At the r2SCAN level, the lanthanum molybdenum tungsten nitride La2MoWN6 (space group Pm) shows a heat of formation of -1.15 eV atom⁻¹.
At the PBEsol level, the silver indium gallium oxide Ag3In2GaO6 (space group C2/m) (remark: without LO-TO splitting) shows a highest optical phonon frequency at Γ of 618 cm^-1.
At the PBEsol level, Mg2Ge3O8 (space group C2/m) shows a B0 of 149 GPa.
According to HSE06, SrAg2S2 (space group P-3m1) has an electron effective mass m* of 0.20 m_e.
According to r2SCAN, intermetallic HfTaAg (space group P4/nmm) has an average DOS within approximately ±0.2 eV of the Fermi level of 0.803 states/eV per atom, an unscreened plasma energy averaged over polarisation directions of 4.684 eV, an ωp (basal plane) of 5.119 eV, a c-axis unscreened plasma energy of 3.661 eV, a direction-averaged ρλ of 10.30 10⁻¹⁶ Ω m² and a basal-plane resistivity scaling figure of merit (ρ0λ) of 8.490 10⁻¹⁶ Ω m².
At the MACE-MPA-0 (machine-learned potential) level, the barium silver gallium germanide BaAg2GaGe (space group I4mm) shows a second-order elastic constant C44 of 30.29 GPa, a νH of 0.303, a speed of sound (longitudinal, polycrystalline) of 3.454 km s⁻¹, a polycrystalline shear wave velocity of 1.836 km s⁻¹ and a θD from the mean sound velocity of 212.4 K.
According to DD-RSH-CAM, K2HfCl4Br2 (space group I4/m) has a calculated minimum direct band gap of 6.893 eV.
Experimentally, LaPt5 (P6/mmm) has a volume of 18.42 Å³/atom (diffraction). At the r2SCAN level, intermetallic LaPt5 (space group P6/mmm) shows a volume of 18.7 Å³/atom.